Experimentally, unstrained TiS2 (P-3m1) has a band gap of 0.2 eV (approximate, degenerate semiconductor). Calculations on 1T-TiS2 (under +1% of biaxial strain in the (0001) plane) with PBE0 yield a theoretical max. energy gap near EF of 1.227 eV and a theoretical E_gap (HOMO-LUMO) of 1.227 eV.

With PBE, we obtain for Zn5CdO6 (P3m1) a theoretical max. energy gap near EF of 0.237 eV and a theoretical E_gap (HOMO-LUMO) of 0.237 eV.

Calculations on ordered Ga0.4Al0.6As (Cm) with LDA yield a theoretical max. energy gap near EF of 0.871 eV and a theoretical E_gap (HOMO-LUMO) of 0.871 eV.

With HSE06, we obtain for CdHgSe2 (P-4m2) a theoretical max. energy gap near EF of 0.767 eV and a theoretical E_gap (HOMO-LUMO) of 0.767 eV.

Calculations on K substituting for Cs in CsHSO4 (P21/c) (1 in 4) with PBEsol yield a theoretical max. energy gap near EF of 5.596 eV and a theoretical E_gap (HOMO-LUMO) of 5.596 eV.

Calculations on a neutral N vacancy (next to 1 Al and 3 Ga) in GaAlN2 (P3m1) (32-atom cell) with PBE yield a theoretical max. energy gap near EF of 1.793 eV and a theoretical E_gap (HOMO-LUMO) of 0.000 eV.

Experiment gives GaAlO3 (alloy, R-3c) a band gap of 6.45 eV (film, XPS energy-loss onset). With PBEsol, we obtain for Ti substituting for Ga in monoclinic GaAlO3 (C2/m) (25% Ti) a theoretical max. energy gap near EF of 3.365 eV and a theoretical E_gap (HOMO-LUMO) of 0.000 eV.

With HSE06, we obtain for As_{Sb} in ordered Al0.75In0.25Sb (P-43m) (1 in 16) a theoretical max. energy gap near EF of 1.589 eV and a theoretical E_gap (HOMO-LUMO) of 1.589 eV.

With PBEsol, we obtain for Ge_{N} in nitratine (NaNO3) (12.5% Ge) a theoretical max. energy gap near EF of 3.012 eV and a theoretical E_gap (HOMO-LUMO) of 0.022 eV.

With PBEsol, we obtain for Ga_{Al} in 2H-AlCuO2 (under -1% of biaxial strain in the (0001) plane, 1 in 8) a theoretical max. energy gap near EF of 1.850 eV and a theoretical E_gap (HOMO-LUMO) of 1.850 eV.

Calculations on V_{O}× (next to 1 Nb and 1 Ta) in NbTaO5 (Pm) (under +2.4% of biaxial strain in the (001) plane (on the ordered crystal's own axes), 28-atom cell) with PBEsol yield a theoretical max. energy gap near EF of 1.464 eV and a theoretical E_gap (HOMO-LUMO) of 0.120 eV.

Calculations on a neutral Zn vacancy (site 2 of 2) in CdZn2O3 (P3m1) (24-atom cell) with B3LYP (remark: doubtful: the moment doesn't fit the electron count, so bands are partly filled on this k-mesh) yield a theoretical max. energy gap near EF of 0.616 eV, a theoretical E_gap (HOMO-LUMO) of 0.000 eV, a total spin magnetic moment of the cell of 1 Bohr magnetons and a maximum local spin moment of 0.375 Bohr magnetons.